First-principles data

## hexagonal Ti2Cs3Br9 (P63/mmc, #194)
r2SCAN+U+rVV10 results
largest atomic moment: 0.86 μB
magnetisation: 0.00 T
lead of parallel spins over the best other order: -19 meV per magnetic atom

## monoclinic CuCl2 (C2/c, #15)
r2SCAN+rVV10 results
largest atomic moment: 0.57 μB
magnetisation: 0.00 T
lead of parallel spins over the best other order: -3 meV per magnetic atom
experiment: CuCl2 (monoclinic layered, C2/m): ordered moment 0.5 μB (for Cu, 2 K, neutron powder diffraction)

## orthorhombic NiMg2Ce (Cmcm, #63)
r²SCAN results
largest atomic moment: 0.89 μB
magnetisation: 0.00 T
size of the spin polarisation at Fermi level: 11 %
lead of parallel spins over the best other order: -29 meV per magnetic atom

## BaCrSe2 (Pnma)
GGA-PBE results
largest atomic moment: 3.06 μB
magnetisation: 0.00 T
lead of parallel spins over the best other order: -270 meV per magnetic atom

## AgRuF7 (Imma)
r2SCAN+rVV10 results
largest atomic moment: 1.55 μB
magnetisation: 0.00 T

## hexagonal MnLiB4 (P6/mmm, #191)
r²SCAN results
largest atomic moment: 2.67 μB
magnetisation: 0.00 T
size of the spin polarisation at Fermi level: 0.0 %
lead of parallel spins over the best other order: -1 meV per magnetic atom

## orthorhombic TaFeCl8 (Cmcm, #63)
r2SCAN+U+rVV10 results
largest atomic moment: 3.85 μB
magnetisation: 0.00 T
lead of parallel spins over the best other order: -7 meV per magnetic atom

## PbCoCl4 (I-42d)
r2SCAN+U results
largest atomic moment: 2.59 μB
magnetisation: 0.00 T
lead of parallel spins over the best other order: -1 meV per magnetic atom

## tetragonal MnZr2Si2 (P4/mbm, #127)
r²SCAN results
largest atomic moment: 3.42 μB
magnetisation: 0.37 T
size of the spin polarisation at Fermi level: 39 %
lead of parallel spins over the best other order: 45.2 meV per magnetic atom

## monoclinic OsCdSrO5 (C2/c, #15)
r²SCAN results
largest atomic moment: 0.77 μB
magnetisation: 0.00 T
lead of parallel spins over the best other order: -51.8 meV per magnetic atom

## orthorhombic FeCs3O4 (Cmm2, #35)
r2SCAN+U results
remark: the magnetic order is undecided
largest atomic moment: 2.28 μB
magnetisation: 0.09 T
lead of parallel spins over the best other order: 0.0 meV per magnetic atom

## rhombohedral CrSiTe3 (R-3, #148)
r²SCAN results
remark: the magnetic order is undecided
largest atomic moment: 3.22 μB
magnetisation: 0.24 T
lead of parallel spins over the best other order: 1 meV per magnetic atom
experiment: ordered moment 2.86 μB (layered rhombohedral, single crystal, for Cr, 2 K, dc magnetization), saturation moment per atom 0.6 μB (layered van der Waals honeycomb, single crystal, 2 K, isothermal magnetization)

## hexagonal VOF (P-6m2, #187)
GGA-PBE results
largest atomic moment: 1.18 μB
magnetisation: 0.00 T
size of the spin polarisation at Fermi level: 0.0 %
lead of parallel spins over the best other order: -37 meV per magnetic atom

## orthorhombic Cu4La2Ba2O9 (Amm2, #38)
r²SCAN results
largest atomic moment: 0.51 μB
magnetisation: 0.00 T
size of the spin polarisation at Fermi level: 0.0 %

## hexagonal Mn2Gd2I (P63/mmc, #194)
r2SCAN+rVV10 results
largest atomic moment: 7.23 μB
magnetisation: 0.00 T
size of the spin polarisation at Fermi level: 0.0 %

## hexagonal PuNaF4 (P-6, #174)
r²SCAN results
remark: the magnetic order is undecided
largest atomic moment: 4.48 μB
magnetisation: 0.24 T
lead of parallel spins over the best other order: -1 meV per magnetic atom